When a (111) slab of cubic Ti6Fe7Al16 in Fm-3m, No. 225 is calculated with r2SCAN, the surface energy σ is 1.94 J m-2.
When rhombohedral PbGe4Te4Se in R3m, No. 160 is calculated with vdW-DF-cx, the magnetic moment per atom is 0.00 Bohr magnetons per atom.
When a (010) slab of monoclinic manganese(II) tungstate in P2/c, No. 13 is calculated with RPBE, the H adsorption energy (RPBE) is 0.87 eV.
When Ti3O5 in C2/m is calculated with r2SCAN, the maximum magnetic moment on an individual atom is 0.23 Bohr magnetons, the saturation magnetisation μ_0M_s is 0.00 T, the unsigned degree of spin polarisation at EF is 0.00 % and the energy of the lowest non-ferromagnetic order relative to the ferromagnetic state is -4.3 meV per magnetic atom.
We ran PBEsol on a single cobalt impurity atom in cubic W3Mo in Fm-3m, No. 225 and found that its solution energy of Co is 1.03 eV, its Co solution enthalpy at saturation is 1.21 eV and its ΔV per Co atom is -4.3 Å³.
When a (100) slab of tetragonal NaCu7In8Te16 in I-4, No. 82 is calculated with r2SCAN (remark: perhaps lowered by a distortion), the surface energy σ is 0.43 J m-2.
When MgPd14Sb in P4/mmm is calculated with r2SCAN, the atomic volume is 15.3 Å³/atom.
When rhombohedral sodium bismuth sulfide in R-3m, No. 166 is calculated with HSE06, the computed bandgap energy is 2.13 eV. When NaBiS2 (alloy, Fm-3m) is measured, the band gap is 1.4 eV (nanostructure, optical absorption).
We ran the study of adsorption in BEEF-vdW (on RPBE's structures) on a (201) slab of tetragonal Th2Au2Sn in P4/mbm, No. 127 and found that its BEEF-vdW ensemble uncertainty in the H adsorption energy is 0.13 eV, its Bayesian error estimate for the CO adsorption energy (BEEF-vdW) is 0.28 eV and its standard deviation of E_ads(H) − E_ads(CO) over the BEEF-vdW ensemble is 0.18 eV.
We ran r²SCANh on orthorhombic TiSn7O16 in Immm, No. 71 (no spin) and found that its atomic volume is 11.8 Å³/atom.
We ran r2SCAN on InGeTe3 in P-31m and found that its atomic volume is 33.5 Å³/atom.
When Mn incorporated on the Al sublattice (MnAl) in tetragonal Al2SiTe in I-42d, No. 122 is calculated with r²SCAN, against HSE06's band edges, the EA − EV is 0.51 eV and the ionisation energy of the defect's deepest level with respect to the closer band edge is 0.51 eV.
We ran r²SCAN+rVV10 on a (103) slab of tetragonal CoCd4In7Sn4As16 in I-4, No. 82 and found that its surface energy σ is 0.81 J m-2.
We ran PBE0 on HfGeO4 in I41/a and found that its E_f is -2.70 eV per atom.
When a (001) slab of orthorhombic Nd3NS3 in Pnma, No. 62 is calculated with r²SCAN+rVV10, the surface energy σ is 0.68 J m-2.
When rhombohedral ZnAlSbTe in R3m, No. 160 is calculated with r²SCAN+rVV10, the atomic volume is 29.0 Å³/atom.
We ran r²SCAN+rVV10 on Cd8Te7S in F-43m and found that its E_f is -0.53 eV per atom.
We ran r2SCAN on pyrite-type SiN2 and found that its mass density is 4.26 g/cm^3, its energy above the lowest-energy combination of other phases is 378 meV atom⁻¹ and its cohesive energy (E_coh) is 5.36 eV per atom.
We ran r2SCAN on orthorhombic LaUO4 in Fddd, No. 70 and found that its atomic volume is 14.2 Å³/atom.
When the (10-10) surface of K2PtC2 in P-3m1 is calculated with r²SCAN+rVV10, the surface energy σ is 0.36 J m-2.
When orthorhombic dibarium silicide in Pnma, No. 62 is calculated with r²SCAN+rVV10, the bulk elastic modulus is 25 GPa.
We ran HSE06 on In4TiO8 in C2/m and found that its computed smallest valence-to-conduction band separation at the same k-point is 3.24 eV, its mass density is 5.82 g/cm^3 and its energy above the lowest-energy combination of other phases is 107 meV atom⁻¹.
When interstitial H in Zr5O2N in C2/c is calculated with r2SCAN, the interstitial hydrogen binding energy is 0.66 eV, the ΔV on adding one H atom is 2.0 Å³ and the Δμ_tot of the cell upon incorporation of a single H atom is 0.00 Bohr magnetons.
When tetragonal Nb2B in I4/mcm, No. 140 is calculated with r²SCAN+rVV10, the magnetic moment per atom is 0.00 Bohr magnetons per atom.
We ran r²SCAN, with a core hole on monoclinic lithium tetrafluoroaluminate in P21/c, No. 14 (element: F) and found that its maximum F 1s BE difference between sites is 1.29 eV.
When NiCoCr4S8 in F-43m is calculated with r2SCAN, the maximum magnetic moment on an individual atom is 2.67 Bohr magnetons and the saturation magnetisation μ_0M_s is 0.34 T.
When tetragonal Ga(NO2)(NO3)4 in I-4, No. 82 is calculated with r²SCAN+rVV10, the magnetic moment per atom is 0.00 Bohr magnetons per atom.
We ran r²SCAN+rVV10 on a (101) slab of monoclinic Cs2TaNiTe4 in C2/c, No. 15 and found that its surface energy σ is 0.26 J m-2.
We ran r2SCAN on cubic NaEuOsH6 in F-43m, No. 216 and found that its E_f is -0.43 eV per atom.
We ran HSE06 on orthorhombic BaIn2O4 in Pnma, No. 62 and found that its computed bandgap energy is 3.36 eV. Experiment gives BaIn2O4 (monoclinic, P21/c) a band gap of 2.8 eV (powder, diffuse reflectance).
We ran HSE06 on Gd2Hf2O7 in Fd-3m and found that its E_f is -3.63 eV per atom.
We ran PBEsol on monoclinic Ho2GaSi in P21/m, No. 11 and found that its mass density is 8.21 g/cm^3, its energy above the lowest-energy combination of other phases is -12 meV atom⁻¹ and its N(EF) is 0.67 per eV per atom.